Simulation summary

CeLi2In in P4/mmm / PET-OMat-S (machine-learned potential) (remark: doubtful: it relaxed to a cell whose proportions differ from the given one's by over 8%) / elastic constant C44 30.17 GPa / Poisson's ratio (Hill average) 0.134 / longitudinal speed of sound in a polycrystal 3.306 km/s / transverse speed of sound in a polycrystal 2.149 km/s / elastic Debye temperature 249.3 K
Zn2ScPN4 in I-4, at the lattice parameters of Zn2GaPN4 / MACE-MPA-0 (machine-learned potential) / elastic constant C44 87.87 GPa / Poisson's ratio (Hill average) 0.352 / longitudinal speed of sound in a polycrystal 7.379 km/s / transverse speed of sound in a polycrystal 3.524 km/s / elastic Debye temperature 532.0 K
Hf2SnS4Se2 in P3m1 / SevenNet-l3i5+D3(BJ) (machine-learned potential) / elastic constant C44 11.81 GPa / Poisson's ratio (Hill average) 0.257
Cd2PbS3 in P-3m1 / MACE-MPA-0 (machine-learned potential) / elastic constant C44 29.09 GPa / Poisson's ratio (Hill average) 0.324 / longitudinal speed of sound in a polycrystal 3.894 km/s / transverse speed of sound in a polycrystal 1.988 km/s / elastic Debye temperature 234.2 K
Mn2Ti3AlS8 in R-3m / PET-OMat-S (machine-learned potential) / elastic constant C44 26.77 GPa / Poisson's ratio (Hill average) 0.329 / longitudinal speed of sound in a polycrystal 5.716 km/s / transverse speed of sound in a polycrystal 2.883 km/s / elastic Debye temperature 360.9 K
MgTaBi in P4/nmm / PET-OMat-S (machine-learned potential) (remark: doubtful: the cell is unstable against strain in DFT) / elastic constant C44 19.43 GPa / Poisson's ratio (Hill average) 0.374
BaSr3Pd in I4mm / PET-MAD-S 1.6 (machine-learned potential) / elastic constant C44 8.38 GPa / Poisson's ratio (Hill average) 0.234 / longitudinal speed of sound in a polycrystal 2.723 km/s / transverse speed of sound in a polycrystal 1.605 km/s / elastic Debye temperature 146.6 K
rock-salt ZrN in Fm-3m / GGA-PBEsol / elastic constant C44 124.0 GPa / Poisson's ratio (Hill average) 0.250 / longitudinal speed of sound in a polycrystal 8.104 km/s / transverse speed of sound in a polycrystal 4.679 km/s / elastic Debye temperature 679.1 K [experiment: C44 = 138 GPa (rock salt), Poisson's ratio = 0.26, Debye temperature = 515 K (calorimetric, heat capacity)]